DFT results

We ran WC on TaP (space group P-6m2) and found that its density of states within about 0.2 eV of the Fermi level is 0.147 states/eV per atom.
When a (100) slab of perovskite BaZrS3 (3.5-Å-thick slab) is calculated with PBEsol, the surface energy is 0.9 J/m².
We ran PBE on a (110) film of NiFe (about 9 Å thick ({100} on the underlying cubic axes), with Al for the outermost Fe) and found that its work function is 4.6 eV.
We ran PBEsol on Al3GaTe4 (space group I-42m) and found that its density is 5.288 g/cm³, its mean distance to the nearest neighbour is 2.802 Å, its lattice constant a is 7.967 Å, its lattice constant c is 6.542 Å and its mean distance from Al to its 4 nearest neighbours is 3.083 Å.
We ran PBE on YSc2N3 (space group P-3m1) and found that its density of states within about 0.4 eV of the Fermi level is 0.039 states/eV per atom.
When a S_Te center (next to 6 Ge) in Sc2Ge2Te5 (space group P-3m1) (substitution level 1/20) is calculated with r²SCAN+rVV10 (remark: doubtful: the reference from which the result counts may be unsound), the substitution energy is -0.1 eV.
We ran PBEsol on a (010) slab of Cd2ZnS2Se (space group Imm2) (6.1-Å-thick slab) and found that its mean distance to the nearest neighbour is 2.389 Å, its distance between the film's outermost nuclei is 4.130 Å and its shortest distance between two atoms is 2.322 Å.
When a Cr_Mn center in MnS2 (space group Fd-3m) (Cr doping level: 25%) is calculated with LDA, the density of states within about 0.4 eV of the Fermi level is 0.583 states/eV per atom, the net spin moment of the cell is 9.861 μB and the largest spin moment on one atom is 2.551 μB.
When a neutral V_Te center (next to 1 Bi and 2 Sb) in BiSb3Te6 (space group Cm) (vs. pure elements, 30 atoms/cell) is calculated with r²SCAN+D3(BJ), the defect formation energy is 1.6 eV.
We ran PBE on GeO2 (space group P6422) and found that its volume is 17 Å³ per atom. When GeO2 (P42/mnm) is measured, the volume is 9.21 Å³/atom (diffraction).
When a (11-20) slab of AgAl (space group R-3m) (7.3-Å-thick slab) is calculated with PBEsol, the work function is 4.4 eV.
When VCoSi (space group Pnma) is calculated with r²SCAN, the density of states within about 0.4 eV of the Fermi level is 0.660 states/eV per atom.
We ran rVV10 on a sheet of orthorhombic Bi2Se3 (space group Pnma) (2 layers) and found that its electron affinity is 4.6 eV.
We ran rVV10 on a 2D sheet of TiVTe4 (space group P2/m) (2 ML) and found that its calculated band gap is 0.0 eV.
When a neutral F_i center in InAlNSb (space group R3m) (vs. pure elements, 28 atoms/cell) is calculated with LDA, the defect formation energy is -3.7 eV.
We ran MACE-MPA-0 (machine-learned potential) on the (001) surface of bcc Fe (space group Im-3m) (21.2 Å film) and found that its surface energy is 2.5 J/m². As measured, Fe (Im-3m) has a mean surface energy of 1.95 J/m² (in ultra high vacuum or helium).
When ZrSn2GeSi2N8 (space group Pm) is calculated with MS2, the mean electron mass is 0.29 electron masses.
When Ge2Sb2S5 (space group P-3m1) is calculated with LDA, the hole mass (harmonic mean over directions) is 0.292 m_e.
We ran PBE on a (010) slab of LiPbOI (space group C2/m) (8.1-Å-thick slab) and found that its electron affinity is 2.7 eV.
We ran PBEsol on a (110) slab of ScAg2Al (space group Fm-3m) (9.2-Å-thick slab) and found that its density of states within about 0.2 eV of the Fermi level is 0.543 states/eV per atom.
When P substituting for N (next to 2 Hf and 4 Ti) in HfTiN2 (space group P4/mmm) (25% P) is calculated with PBEsol, the density of states within about 0.4 eV of the Fermi level is 0.482 states/eV per atom.
When a neutral V_Li center in hcp Li (space group P63/mmc) (48-atom simulation cell) is calculated with PBE, the mean outward shift of the defect site's first shell of neighbours is -0.030 Å and the largest shift of a host atom is 0.064 Å.
When a sheet of tetragonal BiOCl (space group P4/nmm) (2 layers) is calculated with SevenNet-0+D3(BJ) (machine-learned potential), the cleavage energy is 0.4 J/m².
When a (010) slab of monoclinic Li2ZrO3 (space group C2/c) (13.6-Å-thick slab) is calculated with PBEsol, the ionization potential is 5.3 eV.